| compound | symmetry | case | measured | theory | remark | net magnetic moment [μB/atom] |
|---|---|---|---|---|---|---|
| K2CrF5 | C2/m | - | - | PBE+U | - | 0.00 |
| copper(II) fluoride (CuF2) | Pbca, No. 61 | +1% uniaxial strain along [100], other dimensions held | - | LDA+U | - | 0.00 |
| CrTiN2 | P4/mmm, No. 123 | - | - | PBEsol | - | 0.60 |
| CoIr | R-3m, No. 166 | - | - | PBEsol | not the ground state; doubtful | 0.71 |
| RuAlO3 | Pm-3m, No. 221 | - | - | revPBE | not the ground state; doubtful | 0.98 |
| CoCuC2 | Amm2 | - | - | PBE | doubtful | 0.21 |
| CuNi3 | Pm-3m | at 4 GPa | - | r2SCAN | doubtful | 0.42 |
| NaMn2InS4 | I-42m | - | - | r2SCAN+rVV10 | - | 0.00 |
| Cu2AgCo2 | C2/m, No. 12 | +1% uniaxial strain along [001] | - | PBEsol | - | 0.65 |
| vanadium diselenide (VSe2) | - | 2D sheet | - | HSE06 | doubtful: the run may have ended in a false, metastable or unconverged electronic or spin state | 0.43 |
| Co12Cd2Si7 | P-6, No. 174 | - | - | PBE | - | 0.20 |
| SnFe3 | Fm-3m, No. 225 | - | SnFe3 (P63/mmc): net moment = 1.7 μB/atom (at 2 K, by SQUID magnetometry, on a single crystal) | PBEsol | - | 1.63 |